cubic aluminum antimonide / r²SCAN / volume: 29.4 Å3/atom; vs experiment: volume 28.86 Å³/atom (diffraction)
TaRuRhTi intermetallic (P4mm) / PBEsol / lowest zone-center optical phonon frequency (negative if imaginary): 103.5 1/cm
GaBNAs (P6̄m2) / PBE+D3(BJ) (remark: without LO-TO splitting) / highest phonon wavenumber at q = 0 (without LO–TO splitting): 910 1/cm
wurtzite zinc(II) oxide / PBEsol (remark: without LO-TO splitting) / highest phonon wavenumber at q = 0 (without LO–TO splitting): 535 1/cm; vs experiment: highest zone-centre phonon 552 cm⁻¹ (the silent B1 mode, at 10 K, by inelastic neutron scattering, on a single crystal)
Ti3AlC (Pm-3m) / PBEsol / VRH Poisson's ratio: 0.227 / longitudinal wave speed cL in a polycrystal: 8.486 km s⁻¹ / aggregate shear-wave velocity VS: 5.043 km s⁻¹ / ΘD (elastic): 686.4 K; vs experiment: Poisson's ratio 0.25 (powder)
SnSiO4 (I-4), -3.6% uniaxial strain along [001] / GLLB-SC / electron band mass: 0.68 m_e
NiAgCu₂ intermetallic (P4/mmm) / r²SCAN / volume: 12.6 Å3/atom
hexagonal tantalum diboride, at p = 3 GPa / r²SCAN / density of states within about 0.2 eV of the Fermi energy: 0.317 states/eV per atom / average band velocity magnitude at EF: 9.079 10⁵ m/s
stolzite (lead(II) tungstate) / PBEsol / unit cell dimension a: 5.465 angstrom / c lattice constant: 11.91 angstrom / D_calc: 8.499 g cm⁻³ / mean distance to the closest neighbouring atom: 1.932 angstrom / average distance from Pb to its 8 nearest neighbors: 2.605 angstrom; vs experiment: a = 5.45, c = 12.03 Å (H0_4), density 8.46 g/cm³ (given as specific gravity)
ZrSiO₄ (zirconium orthosilicate) (I4₁/amd) / PBEsol / C33: 465.4 GPa / C44: 103.8 GPa / VRH Poisson's ratio: 0.301 / longitudinal wave speed cL in a polycrystal: 8.761 km s⁻¹ / aggregate shear-wave velocity VS: 4.678 km s⁻¹ / ΘD (elastic): 701.1 K; vs experiment: C33 490 GPa (zircon, single crystal, set iii of three), C44 113.5 GPa (zircon, 293 K, resonant ultrasound spectroscopy), Poisson's ratio 0.25 (zircon, 298 K), longitudinal speed of sound 8.935 km/s (zircon, single crystal, 298 K, Hill average from single-crystal elastic constants, ultrasonic pulse), transverse speed of sound 4.828 km/s (zircon, single crystal, 298 K, Hill average from single-crystal elastic constants, ultrasonic pulse), Debye temperature 725 K (zircon, from elastic constants)
LuHf₂B₆ (lutetium hafnium boride) (R3̄m) / PET-OMAD-S (machine-learned potential) / incompressibility: 250 GPa
TaIrCo₂ intermetallic (P4/mmm) / PBEsol / formation energy per atom: -0.42 eV per atom